DFT results

HISS+SOC predicts that the (11-20) ordered Hf0.5Zr0.5B2 surface in P6/mmm (7.9 Å thick) has a calculated band gap of 0.00 eV.
r²SCAN+D3(BJ) predicts that a sheet of tetragonal BiOBr in P4/nmm (1 layer) has a calculated band gap of 2.87 eV. Experimentally, bulk BiOBr (P4/nmm) has a band gap of 2.92 eV (experimental value quoted from Springer Materials).